First-principles data

* scheelite-type ZrSiO4, biaxially strained by +0.75% in the (110) plane: DFT (PBEsol) cell volume per atom 10 Å³/atom; vs experiment: unstrained ZrSiO4 (I41/a): volume = 10.09 Å³/atom (diffraction)
* Pd2PtNi3 (space group No. 166): DFT (PBEsol) cell volume per atom 13 Å³/atom
* Mg6TiO8 (space group Fm-3m), +2% uniaxial strain along [001]: CAM-B3LYP cell volume per atom 10 Å³/atom
* PtPdV6Si4 (space group No. 6), -2% [010] uniaxial strain: DFT (PBEsol) cell volume per atom 13 Å³/atom
* defect chalcopyrite MnGa2Se4, +0.5% [001] uniaxial strain: hybrid DFT (HSE06) cell volume per atom 26 Å³/atom; vs experiment: unstrained MnGa2Se4 (I-4): volume = 24.76 Å³/atom (diffraction)
* Mg4RuCu3 (space group No. 123): DFT (r2SCAN) cell volume per atom 15 Å³/atom
* In7AlN8 (space group No. 8), under 8 GPa pressure: SevenNet-l3i5 (machine-learned potential) cell volume per atom 15 Å³/atom
* YMnC (space group No. 131): r²SCAN+rVV10 (remark: not the ground state) cell volume per atom 16 Å³/atom
* Nb3MoAs6 (space group No. 8): PET-OMAD-S (machine-learned potential) cell volume per atom 18 Å³/atom
* WAlO4 (space group No. 12), biaxially strained by -1.2% in the (001) plane: MACE-MPA-0+D3(BJ) (machine-learned potential) (remark: doubtful) cell volume per atom 10 Å³/atom; vs experiment: unstrained WAlO4 (C2/m): volume = 9.78 Å³/atom (diffraction)
* Cd3ZnS2Te2 (space group R3m), -0.5% biaxial strain in the (0001) plane: PET-MAD-S 1.6 (machine-learned potential) cell volume per atom 28 Å³/atom
* Hg3Zn3S2Se4 (space group No. 156): Stillinger-Weber (force field) cell volume per atom 24 Å³/atom